DFT results

MACE-MPA-0 (machine-learned potential) run on TaSi3C4 (P3m1) finished: lowest optical phonon at the zone centre (negative if imaginary) = 89.09 cm⁻¹
PBE+D3(BJ) run on ordered In0.75Ga0.25Se (P3m1), -3% biaxial strain parallel to (0001) finished: lowest optical phonon at the zone centre (negative if imaginary) = 19.12 cm⁻¹
PBEsol+D3(BJ) run on beta-GaS (P63/mmc), +3% biaxial strain parallel to (0001) finished: lowest optical phonon at the zone centre (negative if imaginary) = 29.06 cm⁻¹
PBEsol run on alpha-Si3N4 (P31c), (0001) biaxial strain, ε∥ = -2.4%, ε⊥ = 0 finished: lowest optical phonon at the zone centre (negative if imaginary) = 183.5 cm⁻¹, mean electronic relative permittivity = 4.287; vs experiment: unstrained Si3N4 (P63/m): electronic permittivity = 4
PET-OMat-S (machine-learned potential) run on ScHf2Zr (Pmm2) finished: lowest optical phonon at the zone centre (negative if imaginary) = 82.70 cm⁻¹
PBE+D3(BJ) run on α-SnO (P4/nmm), +1.6% uniaxial strain along [001] finished: lowest optical phonon at the zone centre (negative if imaginary) = 110.2 cm⁻¹
PET-MAD-S 1.6 (machine-learned potential) run on cubic SrHfO3 (Pm-3m) finished: lowest optical phonon at the zone centre (negative if imaginary) = -25.57 cm⁻¹
PBE run on WS2, sheet, -2% biaxial strain in its plane finished: lowest optical phonon at the zone centre (negative if imaginary) = 291.2 cm⁻¹
PBEsol run on epsilon-TiH2 (I4/mmm), +0.5% biaxial strain parallel to (110) finished: lowest optical phonon at the zone centre (negative if imaginary) = 1139 cm⁻¹
PBE run on ordered AlAs0.5Sb0.5 (R3m), (0001) biaxial strain, ε∥ = +1.6%, ε⊥ = 0 finished: lowest optical phonon at the zone centre (negative if imaginary) = 61.62 cm⁻¹
PBEsol run on ordered Mg0.75Zn0.25O (P4/mmm) finished: lowest optical phonon at the zone centre (negative if imaginary) = 146.2 cm⁻¹, mean electronic relative permittivity = 3.663
PET-MAD-S 1.6 (machine-learned potential) run on Zn2Mg2SeTe3 (Pmm2) finished: lowest optical phonon at the zone centre (negative if imaginary) = 49.81 cm⁻¹
PBE+D3(BJ) run on GeS2 (P42/nmc), -1.5% biaxial strain parallel to (001) finished: lowest optical phonon at the zone centre (negative if imaginary) = 41.06 cm⁻¹, mean electronic relative permittivity = 6.287, long-wavelength refractive index (mean over directions) = 2.507; vs experiment: unstrained GeS2 (amorphous): refractive index = 2.2 (at 589 nm)
PBEsol run on Ti2CN (P4/mmm), external pressure of 4 GPa finished: lowest optical phonon at the zone centre (negative if imaginary) = 301.9 cm⁻¹
PBEsol run on Sn4RuCo (P4/mmm) finished: lowest optical phonon at the zone centre (negative if imaginary) = 74.69 cm⁻¹
LDA run on α-Ta2C, -1.5% biaxial strain parallel to (0001) finished: lowest optical phonon at the zone centre (negative if imaginary) = 134.0 cm⁻¹
PET-OMat-S (machine-learned potential) run on W2Zr3Si3 (P63/mcm) finished: lowest optical phonon at the zone centre (negative if imaginary) = 77.69 cm⁻¹
PBEsol run on ordered Hf0.5Zr0.5N (P4/mmm), external pressure of 6 GPa finished: lowest optical phonon at the zone centre (negative if imaginary) = 181.6 cm⁻¹
PET-OMat-S (machine-learned potential) run on Al2CuCo (R3m) finished: lowest optical phonon at the zone centre (negative if imaginary) = 101.3 cm⁻¹
PET-MAD-S 1.6 (machine-learned potential) run on xenotime YPO4 finished: lowest optical phonon at the zone centre (negative if imaginary) = 108.1 cm⁻¹
PBEsol run on InLiO (P4/mmm), at 7.5 GPa finished: lowest optical phonon at the zone centre (negative if imaginary) = 74.61 cm⁻¹
MACE-MPA-0+D3(BJ) (machine-learned potential) run on CuPt-type In0.5Ga0.5P, +1.5% biaxial strain parallel to (0001) finished: lowest optical phonon at the zone centre (negative if imaginary) = 66.72 cm⁻¹
PBEsol run on LuAgS2 (I41/amd), -0.8% biaxial strain in the (100) plane finished: lowest optical phonon at the zone centre (negative if imaginary) = -43.14 cm⁻¹
PBE run on scheelite-type TcKO4 finished: lowest optical phonon at the zone centre (negative if imaginary) = 63.20 cm⁻¹
GFN1-xTB (tight binding) run on α-Ti, +1.8% shear deformation between [0001] and [1-100] finished: lowest optical phonon at the zone centre (negative if imaginary) = 151.5 cm⁻¹
PBEsol run on CdTiPAs (R3m), -1% biaxial strain in the (0001) plane finished: lowest optical phonon at the zone centre (negative if imaginary) = 47.29 cm⁻¹
SevenNet-l3i5 (machine-learned potential) run on TiSc2SrO6 (R32) finished: lowest optical phonon at the zone centre (negative if imaginary) = -280.2 cm⁻¹
PBE run on 2H-GaAgO2 (P63/mmc) finished: lowest optical phonon at the zone centre (negative if imaginary) = 37.24 cm⁻¹
PBE run on AlB2N3 (Cm), [001] axis strained uniaxially by +2% finished: lowest optical phonon at the zone centre (negative if imaginary) = 160.5 cm⁻¹, mean electronic relative permittivity = 4.837
GFN1-xTB (tight binding) run on ordered Sn0.125Si0.375Ge0.5 (Amm2), -3% biaxial strain parallel to (001) finished: lowest optical phonon at the zone centre (negative if imaginary) = 27.30 cm⁻¹
rev-vdW-DF2 run on Sb2Se2Te, sheet, +4.5% biaxial strain in its plane finished: lowest optical phonon at the zone centre (negative if imaginary) = 38.69 cm⁻¹
PET-OMat-S (machine-learned potential) run on WNbCN (Pmm2), -4.5% biaxial strain parallel to (010) finished: lowest optical phonon at the zone centre (negative if imaginary) = 208.0 cm⁻¹